Computed values

Calculations on orthorhombic PtSi(011) with a cubic Mo(110) overlayer with r²SCAN+rVV10 yield a work of separation of 3.68 J/m², a smallest cross-interface atomic separation of 2.40 angstrom and a Φ(Mo) − Φ(PtSi) of -0.372 eV.
With r²SCAN+rVV10, we obtain for rhombohedral SbI3(0001) with a trigonal MgBr2(0001) overlayer a work of separation of 0.173 J/m², a smallest cross-interface atomic separation of 3.76 angstrom and an interface dipole of -0.0546 eV.
With r²SCAN+rVV10, we obtain for HfOS (space group P2_13) a mean atomic volume of 15.1 Å³/atom.
With r²SCAN+rVV10, we obtain for cubic LiI(100) with a hexagonal Zr3Al3C5(0001) overlayer (remark: this method failed a lab check: work of separation) a work of separation of 0.445 J/m².
Calculations on the In0.3125Ga0.6875As0.8125Sb0.1875/AlAsSb (Sb fraction 0.4375) heterojunction, (001) orientation, at the in-plane lattice constant of InP with HSE06+SOC yield a conduction band step from In0.3125Ga0.6875As0.8125Sb0.1875 to AlAs0.5625Sb0.4375 of 0.731 eV, a valence band step from AlAs0.5625Sb0.4375 to In0.3125Ga0.6875As0.8125Sb0.1875 of 0.308 eV, a calculated band gap of In0.3125Ga0.6875As0.8125Sb0.1875 of 0.513 eV and a calculated band gap of AlAs0.5625Sb0.4375 of 1.55 eV.
With r2SCAN meta-GGA, we obtain for the (010) surface of TmNi2RuBe2 (space group Cmmm) (no spin) a surface energy of 2.28 J/m².
With r²SCAN+rVV10 with HSE06 band edges, we obtain for the Pt(001)–La2O3(0001) (A-type sesquioxide structure) interface an electron barrier height of 2.98 eV.
With HSE06 hybrid DFT, we obtain for TeO3 (space group P4_2/mnm) a calculated E_gap of 2.42 eV. When TeO3 (VF3-type rhombohedral (phase I, beta-TeO3), R-3c) is measured, the band gap is 3.25 eV (powder).
Calculations on P63mc GaN(11-20) on Fm-3m Mg2Si(111) with r²SCAN+rVV10 with HSE06 band edges yield a valence band step from Mg2Si to GaN of -1.90 eV and a conduction band step from Mg2Si to GaN of 0.763 eV.
With r²SCAN+rVV10, we obtain for P21/c La2Si2O7(011) on F-43m AlP(110) a work of separation of 1.20 J/m², a smallest cross-interface atomic separation of 1.82 angstrom and an interface dipole of -3.36 eV.
With r²SCAN+rVV10 with HSE06 band edges, we obtain for P63/mmc Ti(0001) on P4/nmm LiOH(001) (remark: this method failed a lab check: a barrier's change between two metals on one substrate) an electron barrier height of 1.59 eV and a hole barrier height of 4.60 eV.
Calculations on the interface between C49-TiSi2 and AlAs(001) with r²SCAN with HSE06 band edges (remark: this method failed a lab check: a barrier's change between two contacts on one III–V crystal; this method failed a lab check: a barrier's change between two nitrides or other such compounds on Si or Ge) yield an electron barrier height of 1.04 eV and a hole barrier height of 0.957 eV.
Calculations on cubic CdS(110) with a tetragonal MgF2(110) overlayer with r²SCAN+rVV10 yield a work of separation of 0.320 J/m², a smallest cross-interface atomic separation of 2.34 angstrom and an interface dipole of 0.111 eV.
With r²SCAN+rVV10, we obtain for I41/amd YSi2(001) on Pm-3m SrTiO3(100) a smallest cross-interface atomic separation of 1.83 angstrom and an interface dipole of 0.229 eV.
Calculations on F-43m BeSe(110) on Pnnm OsP2(010) with r²SCAN+rVV10 with HSE06 band edges yield a valence band step from OsP2 to BeSe of 0.0117 eV and a conduction band step from OsP2 to BeSe of 1.97 eV.
With r²SCAN+rVV10, we obtain for hexagonal MgTe(10-10) with a tetragonal Mo2N(100) overlayer a smallest cross-interface atomic separation of 2.13 angstrom and an interface dipole of -0.281 eV.
With r²SCAN+rVV10 with HSE06 band edges, we obtain for cubic BeSe(110) with a hexagonal WN(10-10) overlayer (remark: this method failed a lab check: a barrier's change between two metals on one substrate) an electron barrier height of 2.01 eV and a hole barrier height of 1.32 eV.
Calculations on the Al0.8125Ga0.1875As0.3125P0.6875/Ge heterojunction, (110) orientation, at the in-plane lattice constant of Ge with HSE06+SOC yield a valence band step from Ge to Al0.8125Ga0.1875As0.3125P0.6875 of -1.35 eV, a calculated band gap of Al0.8125Ga0.1875As0.3125P0.6875 of 1.98 eV and a calculated band gap of Ge of 0.716 eV.
With r²SCAN+rVV10, we obtain for orthorhombic SrZnO2(001) with a cubic CaF2(111) overlayer a work of separation of 1.33 J/m², a smallest cross-interface atomic separation of 2.28 angstrom and an interface dipole of -0.194 eV.
Calculations on Fm-3m Rh2P(110) on Pmc21 AlGaN2(100) [wurtzite (11-20)] with r²SCAN+rVV10 (remark: this method failed a lab check: work of separation) yield a work of separation of 2.03 J/m².
Calculations on the Ru(0001)–ZrO2(001) (tetragonal zirconia structure) interface with r²SCAN+rVV10 with HSE06 band edges yield an electron barrier height of 1.64 eV.
With r²SCAN+rVV10, we obtain for rhombohedral MnTiO3(0001) with a hexagonal BeO(10-10) overlayer a work of separation of 1.39 J/m², a smallest cross-interface atomic separation of 1.85 angstrom and an interface dipole of 1.76 eV.
Calculations on a ZrSSe/PtSSe van der Waals heterostructure with r²SCAN+rVV10 with HSE06 band edges (remark: this method failed a lab check: barrier for holes) yield a valence band step from ZrSSe to PtSSe of 0.255 eV.
With r2SCAN meta-GGA, we obtain for DyNiGe2 (space group Immm) a mean atomic volume of 17.4 Å³/atom. Measurements on it find a volume of 18.22 Å³/atom (293 K, diffraction).
Calculations on TaRu4Al3 (space group P4/mmm) with r2SCAN meta-GGA yield a calculated E_gap of 0.00 eV.
With r²SCAN+rVV10, we obtain for tetragonal SnO2(100) with a hexagonal Ti2AlC(0001) overlayer (remark: this method failed a lab check: work of separation) a work of separation of 5.28 J/m².
Calculations on Nb2Ru2Ir (space group I4/mmm) with r2SCAN meta-GGA yield a formation energy from the elements of -0.27 eV atom⁻¹.
With r²SCAN+rVV10 with HSE06 band edges, we obtain for cubic SrO(100) on tetragonal Ba3SiO5(001) a valence band step from Ba3SiO5 to SrO of -1.29 eV and a conduction band step from Ba3SiO5 to SrO of -1.46 eV.
With r²SCAN with hybrid band edges, we obtain for an a-Ta0.6Nd0.4O1.28N0.55/4H-SiC stack (remark: a learned potential made the glass; 4f levels left out) a valence band offset (VBO, hole barrier) of 1.28 eV.
Calculations on hexagonal SrP(10-10) with a hexagonal InGaO3(0001) overlayer with r²SCAN+rVV10 yield a work of separation of 1.60 J/m², a smallest cross-interface atomic separation of 2.29 angstrom and an interface dipole of 1.34 eV.
With r²SCAN+rVV10 with HSE06 band edges, we obtain for the Ni(001)–Hf-ended SrHfO3(101) (orthorhombic perovskite structure) interface an electron barrier height of 2.29 eV.
Calculations on the KTaO3/CaSnO3 heterojunction, (001) orientation, at the in-plane lattice constant of GdScO3 with a dielectric-dependent hybrid+SOC yield a valence band step from CaSnO3 to KTaO3 of 0.566 eV, a calculated band gap of KTaO3 of 3.80 eV and a calculated band gap of CaSnO3 of 4.93 eV.